Formula & Space group & Case & Functional & Remark & Result & observed \\
\hline
ZnGeO$_2$ & Pca2$_1$ & - & DFT (r2SCAN) & - & ΔE$_f$ -1.4 eV per atom & - \\
ReB2-type MnB$_2$ & - & - & DFT (r2SCAN) & - & ΔE$_f$ -0.2 eV per atom & MnB2 (P6/mmm): formation enthalpy = -63.3 kJ/mol (298 K, solution calorimetry) \\
Al$_2$SeF$_4$ & Cmcm & - & r2SCAN+rVV10 & - & cell volume per atom 16 Å³/atom & - \\
copper mercury ruthenium selenide (Cu$_2$HgRuSe$_4$) & P2$_1$ & - & r2SCAN+rVV10 & - & ρ 7.85 g/cm^3; energy relative to competing phases 57 meV per atom; cohesive energy 3.58 eV per atom; density of states at the Fermi energy 0.09 per eV per atom & - \\
niobium oxide (NbO$_2$) & P$\bar{1}$ & - & r2SCANh & - & magnetic moment 0.0 μB per atom & - \\
Ca$_2$PtGeP$_4$ & P$\bar{1}$ & - & DFT (r2SCAN) & - & ρ 4.62 g/cm^3; energy relative to competing phases 70 meV per atom; cohesive energy 4.29 eV per atom; density of states at the Fermi energy 0.02 per eV per atom & - \\
Mg3HgO4 & Pmn21 & - & hybrid DFT (HSE06) & - & calculated energy gap 2.6 eV & - \\
aluminum oxide (Al$_2$O$_3$) & P2$_1$/c & - & DFT (r2SCAN) & - & calculated minimum direct energy gap 5.35 eV & Al2O3 (α, R-3c): band gap = 8.8 eV (300 K) \\
tungsten nitride (W$_3$N$_5$) & Cmcm & - & DFT (r2SCAN) & - & ρ 13.91 g/cm^3; energy relative to competing phases 167 meV per atom; cohesive energy 6.34 eV per atom; density of states at the Fermi energy 0.15 per eV per atom & W0.6N (alloy, δ_H^IV, P63): density = 10.63 g/cm³ (film, X-ray density from approximate composition) \\
barium zinc selenide (Ba$_2$Zn$_3$Se$_5$) & Cmcm & - & DFT (r2SCAN) & - & ρ 4.96 g/cm^3; energy relative to competing phases 126 meV per atom; cohesive energy 3.46 eV per atom & - \\
MgAl$_2$Sb$_2$Se$_4$ & P$\bar{3}$m1 & - & hybrid DFT (HSE06) & - & calculated energy gap 0.9 eV & - \\
fluorite-type HgF$_2$ & - & (211) facet & DFT (r2SCAN) & - & surface energy per unit area 0.5 J m-2 & - \\
yttrium cobalt oxide (YCoO$_3$) & Cc & - & hybrid DFT (HSE06) & - & calculated minimum direct energy gap 2.38 eV & - \\
Sc2SnSiSe6 & P63/mcm & - & r2SCAN+rVV10 & - & cell volume per atom 27 Å³/atom & - \\
copper platinum silicide (Cu$_2$PtSi) & Pmmn & - & PET-MAD, harmonic, on a structure that the potential relaxed and DFT didn't & - & frequency of the softest zone-centre optic mode with a machine-learning interatomic potential (negative when imaginary) 52 cm⁻¹; maximum phonon frequency at Γ from a machine-learned interatomic potential (no NAC) 283 cm⁻¹; phonon ω$_{min}$ over cell-doubling q (ML potential, < 0 if imaginary) -21 cm⁻¹; most negative phonon frequency (MLIP, 0 if no imaginary modes) -21 cm⁻¹; phonon ω$_{max}$ (MLIP) 317 cm⁻¹ & - \\
La2PdSiO6 & C2/m & - & DFT (r2SCAN) & - & magnetic moment 0.0 μB per atom & - \\
LiTi3Te6 & P-3m1 & (0001) surface & r2SCAN+rVV10 & - & surface energy per unit area 0.2 J m-2 & - \\
AlVO(BO$_3$) & Pnma & - & r2SCAN+U & - & ΔE$_f$ -2.8 eV per atom & - \\
copper iron aluminum oxide (Cu$_2$FeAlO$_5$) & Cc & - & r2SCAN+U & - & cell volume per atom 10 Å³/atom & - \\
titanium iron antimonide (Ti$_2$FeSb$_3$) & P6$_3$/mmc & - & DFT (r2SCAN) & - & ΔE$_f$ -0.3 eV per atom & - \\
vanadium molybdenum oxide (VMo$_2$O$_5$) & Cc & - & r2SCAN+U & - & energy gain of the most stable altermagnetic configuration over the lowest non-altermagnetic one 0.0 meV per magnetic atom & - \\
Ni$_2$Pd$_3$ intermetallic & I4/mmm & (100) facet & DFT (r2SCAN) & - & surface energy per unit area 1.6 J m-2 & - \\
ilmenite NaSbO$_3$ & - & - & hybrid DFT (HSE06) & - & calculated minimum direct energy gap 4.86 eV & band gap = 3.6 eV (ilmenite) \\
LiSiBO4 & Pc & (10-1) surface & DFT (r2SCAN) & - & surface energy per unit area 1.1 J m-2 & - \\
Pt3P2 & Pc & - & the learned potential PET-MAD, at its own relaxed structure and not DFT's & - & volume after relaxation with a machine learning potential 15.63 Å³/atom; E$_f$ (MLIP energies, MLIP-relaxed geometries) -0.405 eV per atom; formation energy with respect to competing phases, with relaxations and energies from the same ML interatomic potential 136 meV per atom & - \\
Ge & I4$_1$/a & (112) facet & DFT (r2SCAN) & - & workfunction 4.8 eV & Ge (diamond, Fd-3m): work function = 4.8 eV \\
Ca$_5$GeP$_2$ & Cmce & - & DFT (r2SCAN) & - & ρ 2.54 g/cm^3; energy relative to competing phases 62 meV per atom; cohesive energy 3.68 eV per atom & - \\
Cs$_2$SbH & Cmcm & - & r2SCAN+rVV10 & - & magnetic moment 0.0 μB per atom & - \\
tin fluoride (SnF$_2$) & Pbcn & non-spin-polarized & r2SCAN+rVV10 & - & ΔE$_f$ -2.4 eV per atom & SnF2 (C2/c): formation enthalpy = -648.5 kJ/mol (298.15 K) \\
InSe & R-3 & - & r2SCAN+rVV10 & - & bulk modulus K 20 GPa & InSe (3-layer polytype, R3m): bulk modulus = 35 GPa (ultrasonic measurement) \\
strontium vanadium oxide (Sr$_3$V$_5$O$_{12}$) & Ia$\bar{3}$d & - & r2SCAN+U & - & shear modulus 58 GPa; Young's modulus (Y) 150 GPa & - \\
zinc cobalt tantalum nitride (Zn$_3$CoTaN$_4$) & Pm & - & DFT (r2SCAN) & the magnetic order is undecided & highest magnetic moment on any atom 1.61 Bohr magnetons; volume magnetization μ$_{0M}$ 0.12 T; magnitude of the spin polarization at the Fermi level 1 %; energy of the lowest non-ferromagnetic order relative to the ferromagnetic state 0.0 meV per magnetic atom & - \\